Q: What does DFT-r2SCAN give for Ca₂HfZrP₄ (P2/m)?
A: The density ρ is 4.657 g/cc, the average nearest-neighbour interatomic distance is 2.712 Å, the cell length a is 6.663 Å, the lattice parameter b is 3.845 Å, the unit-cell parameter c is 6.959 Å and the conventional unit-cell parameter β is 108.6 degrees.

When SiO2 (rutile (stishovite), P42/mnm) is measured, the highest zone-centre phonon is 967 cm⁻¹ (Raman scattering).
Q: What does DFT-r2SCAN give for SiO₂ (P6₃22) (remark: without LO-TO splitting)?
A: The highest optical phonon frequency at Γ is 1269 cm-1.

Task: estimate the r2SCAN+D3(BJ) result for BaCa (R-3m).
Answer: computed energy band gap 0.0 eV

Task: estimate the DFT-HSE06 result for Cu₂HgSnS₂Se₂ (Fmm2).
Answer: computed energy band gap 0.6 eV

Task: estimate the DFT-PBEsol result for K₄Pd₂SO₅ (Cm).
Answer: computed energy band gap 0.7 eV

Task: estimate the BEEF-vdW result for Sr₅SeS₃Te (Cm).
Answer: average volume per atom 31 Å3/atom

Task: estimate the MACE-MPA-0 (machine-learned potential) result for SnGe₄Si (Imm2) (at 3 GPa).
Answer: average volume per atom 24 Å3/atom

Q: What does DFT-r2SCAN give for Sc₄PAsBi₂ (P2/m) (at 1.5 GPa)?
A: The density of states within about 0.2 eV of the Fermi energy is 0.220 states/eV per atom.

Task: estimate the DFT-HSE06 result for Ni₂PdIn (P4/mmm) (remark: doubtful: it relaxed to a cell whose proportions differ from the given one's by over 8%).
Answer: lowest optical phonon frequency at Γ (imaginary shown as negative) 107.0 cm-1

Task: estimate the MACE-MPA-0+D3(BJ) (machine-learned potential) result for Lu₂ScBiO₆ (R3) (remark: without LO-TO splitting).
Answer: highest optical phonon frequency at Γ 600 cm-1

Task: estimate the DFT-r2SCAN result for Mg₃Hf₄Zr₂ (P1̄) (at 1 GPa).
Answer: lowest optical phonon frequency at Γ (imaginary shown as negative) 81.37 cm-1

Task: estimate the MN12-SX result for 4H-Ag (P6₃/mmc) (-1% biaxial strain in the (0001) plane).
Answer: density of states within about 0.2 eV of the Fermi energy 0.242 states/eV per atom and average Fermi velocity 15.59 10⁵ m/s

Task: estimate the DFT-r2SCAN result for In₂Ga₂P₃As (Cmm2).
Answer: density ρ 4.742 g/cc, average nearest-neighbour interatomic distance 2.440 Å, cell length a 8.063 Å, lattice parameter b 8.088 Å, unit-cell parameter c 5.766 Å and avg. NN distance at the As site (4 neighbors) 2.523 Å

Task: estimate the r2SCAN0+SOC result for SrPtWO₆ (P312).
Answer: computed smallest direct gap 4.230 eV

Task: estimate the DFT-r2SCAN result for V₄SnC₂Se (P6̄m2).
Answer: average volume per atom 13 Å3/atom

Q: What does PET-MAD-S 1.6+D3(BJ) (machine-learned potential) give for AlBN₂ (Pmn2₁) (-0.5% biaxial strain in the (001) plane)?
A: The average lattice thermal conductivity at room temperature is 78.15 W m-1 K-1 and the directionally averaged lattice thermal conductivity at room temperature without isotope scattering is 79.83 W m-1 K-1.

Q: What does DFT-r2SCAN give for NiAuSn (I4/mmm) (-0.75% uniaxial strain along [100])?
A: The unit-cell parameter c is 12.58 Å, the density ρ is 12.03 g/cc, the average nearest-neighbour interatomic distance is 2.673 Å, the shortest Ni–neighbor distance in the first coordination shell is 2.653 Å, the longest Ni–neighbour distance in the first coordination sphere is 2.866 Å and the mean lateral strain ε_lat is 0.258 %.

Task: estimate the MACE-MPA-0 (machine-learned potential) result for BaCo₂F₆ (P3̄1m) (+1.6% uniaxial strain along [11-20]).
Answer: average volume per atom 17 Å3/atom

Task: estimate the DD-r2SCANH result for Cs₂OsO₂F₄ (C2/m).
Answer: computed smallest direct gap 5.624 eV

Task: estimate the rVV10 result for SnPtSSe₃ (P3m1).
Answer: lowest optical phonon frequency at Γ (imaginary shown as negative) 28.77 cm-1

Task: estimate the DFT-HSE06 result for Hf₂ZrMoN₄ (Pmmm).
Answer: ΔEf -1.4 eV atom⁻¹

Q: What does DFT-r2SCAN give for Cs₂PdClBr₃ (Amm2)?
A: The low-frequency dielectric constant is 5.

Task: estimate the PET-MAD-S 1.6 (machine-learned potential) result for Sc₆As₃Te₂Se (C2/m).
Answer: S-wave velocity of the polycrystalline material 3.030 km s⁻¹ and ΘD (elastic) 356.2 K

Task: estimate the DFT-HSE06 result for Sc2Zr2O7 (Fd-3m).
Answer: computed smallest direct gap 3.453 eV